Q: What does r2SCAN+rVV10 give for palmierite-type Ba3Nb2O8?
A: The formation energy is -3.21 eV atom⁻¹.

Q: What does LDA give for orthorhombic ZrIrZn(010) (Cmcm)?
A: The specific surface energy is 2.02 J m-2.

Q: What does revTPSS give for oP10-CrB4?
A: The mean atomic volume is 7.2 Å3/atom.
In the lab, CrB4 (Immm) shows a volume of 7.45 Å³/atom (diffraction).

Q: What does r²SCAN give for orthorhombic CuInS2(010) (Pna21)?
A: The r2SCAN molecular adsorption energy of H2 is -0.06 eV.